First-principles data

K4AgAuSbAs (Cm), +1.5% biaxial strain in the (001) plane; B3PW91; computed smallest direct gap: 2.186 eV
PbAl2HfO6 (R32); PBE; computed smallest direct gap: 3.196 eV
GaAlSb2 (R3m), at 0.5 GPa; PBE+D3(BJ); computed smallest direct gap: 0.372 eV
InS (I4/mcm), +1.5% uniaxial strain along [001]; HSE06@PBE; computed smallest direct gap: 0.834 eV [experiment: unstrained InS (Pnnm): smallest direct gap 2.44 eV (single crystal, 300 K, optical measurements)]
cubic LiI; HSE06@PBE; computed smallest direct gap: 5.460 eV [experiment: band gap 6.1 eV (NaCl structure)]
cubic PbTiO3 (Pm-3m), started as Pm-3m; GW (G0W0 from PBEsol); computed smallest direct gap: 3.105 eV
InBGaAl2N5 (R3m); HSEsol; computed smallest direct gap: 2.212 eV
tetragonal BaTiO3 (P4mm), +1.5% biaxial strain in the (001) plane; HSE06; computed smallest direct gap: 3.477 eV [experiment: unstrained BaTiO3 (P4mm): smallest direct gap 3.05 eV (298 K, optical absorption)]
AlSb (F-43m), -1.6% uniaxial strain along [110]; PBE0; computed smallest direct gap: 2.746 eV [experiment: unstrained AlSb (F-43m): smallest direct gap 2.2 eV]
calcite-type NaNO3, -3% biaxial strain in the (0001) plane; HSE03; computed smallest direct gap: 5.025 eV
SnGeO4 (P2/c), -1% biaxial strain in the (001) plane; HSE06@PBE; computed smallest direct gap: 2.994 eV
HgZnS2 (P3m1); GW (G0W0 from PBE); computed smallest direct gap: 0.907 eV
MgGe2Sn3O6 (P4mm); vdW-DF-cx; computed smallest direct gap: 1.901 eV
Sr3In3Si2TaO14 (P321); LDA; computed smallest direct gap: 2.966 eV
Ba3ZrTi2O9 (P4mm), +2% biaxial strain in the (001) plane; PBEsol; computed smallest direct gap: 1.869 eV
beta-SbO2 (C2/c), +3% uniaxial strain along [100]; HSE06@PBE; computed smallest direct gap: 3.260 eV [experiment: unstrained SbO2 (Pna21): band gap 3.26 eV (powder, UV-vis absorption at room temperature)]
AuCuGa2O4 (P-6m2), at 9 GPa; HSEsol; computed smallest direct gap: 2.623 eV
Li3As (P63/mmc), on the lattice of Li3P; GW (G0W0 from PBE); computed smallest direct gap: 2.836 eV
trirutile-type MgTa2O6; HSE06@PBE; computed smallest direct gap: 4.831 eV [experiment: optical gap 4.28 eV (at an unstated temperature, from the absorption edge in transmission, on a single crystal)]
InGa2PAs2 (Imm2); GW (G0W0 from PBE); computed smallest direct gap: 1.201 eV
vacancy-ordered double perovskite K2PtBr6; PBE; computed smallest direct gap: 1.164 eV
Cd4SSe2Te (Pm); PBEsol (remark: doubtful: the gap is so narrow that the bands may be crossed or inverted); computed smallest direct gap: 0.117 eV
HfSeTe, sheet, +0.75% biaxial strain in its plane; RPBE; computed smallest direct gap: 0.899 eV
CuAu-type CuInTe2, at 2 GPa; PBEsol0; computed smallest direct gap: 1.086 eV [experiment: CuInTe2 (chalcopyrite, I-42d) at ambient pressure: band gap 0.95 eV (298 K)]